First-principles data

| Formula | Space group | System | Theory | Remark | Result | experiment |
|---|---|---|---|---|---|---|
| MgYAuGa | F-43m | +2% uniaxial strain along [110], other dimensions held | PBEsol | doubtful | electronic DOS in a window of about ±0.2 eV centered on the Fermi energy 0.343 states/eV per atom | - |
| VW2NbC4 | Cmmm, no. 65 | - | HSE12s | - | electronic DOS in a window of about ±0.2 eV centered on the Fermi energy 0.381 states/eV per atom | - |
| NiInAs | P4/nmm, no. 129 | - | r2SCAN | - | electronic DOS in a window of about ±0.2 eV centered on the Fermi energy 0.398 states/eV per atom; isotropically averaged Drude plasma energy 4.303 eV; basal-plane Drude plasma energy ħω_p 4.293 eV; Drude plasma energy ħω_p along the c axis 4.322 eV; orientation-averaged ρλ product 15.14 10⁻¹⁶ Ω m²; ρλ perpendicular to the c-axis 15.69 10⁻¹⁶ Ω m² | - |
| BaCu | Cmcm, no. 63 | - | HSE06 | doubtful: it relaxed to a cell whose proportions differ from the given one's by over 8% | electronic DOS in a window of about ±0.2 eV centered on the Fermi energy 0.629 states/eV per atom; average band velocity magnitude at EF 3.971 10⁵ m/s | - |
| Pd5AgSi | P4/mmm | - | PBEsol | - | electronic DOS in a window of about ±0.2 eV centered on the Fermi energy 0.447 states/eV per atom; arithmetic mean of the Voigt and Reuss shear moduli 55.72 GPa; VRH Young's modulus 151.4 GPa; single-crystal elastic constant C11 230.9 GPa; single-crystal elastic constant C12 160.7 GPa; single-crystal elastic constant C13 145.8 GPa | - |
| Nb2AuC | R-3m, no. 166 | +1.5% biaxial strain in (10-10), no Poisson relaxation | HSE06 | - | electronic DOS in a window of about ±0.2 eV centered on the Fermi energy 0.404 states/eV per atom; average band velocity magnitude at EF 5.837 10⁵ m/s; strain energy per atom 9.785 meV per atom; average in-plane normal stress (+ tensile, − compressive) 6.722 GPa | - |
| platinum | - | +1% biaxial strain in (110), no Poisson relaxation | SOGGA | - | electronic DOS in a window of about ±0.2 eV centered on the Fermi energy 1.787 states/eV per atom; average band velocity magnitude at EF 4.327 10⁵ m/s; isotropically averaged Drude plasma energy 8.812 eV; orientation-averaged ρλ product 3.447 10⁻¹⁶ Ω m²; strain energy per atom 6.047 meV per atom; average in-plane normal stress (+ tensile, − compressive) 6.214 GPa | unstrained Pt (Fm-3m): plasma energy = 5.15 eV (Drude fit by eye to infrared optical constants) |
| Zr4AlAsN2 | P-6m2, no. 187 | - | HISS | - | electronic DOS in a window of about ±0.2 eV centered on the Fermi energy 0.267 states/eV per atom | - |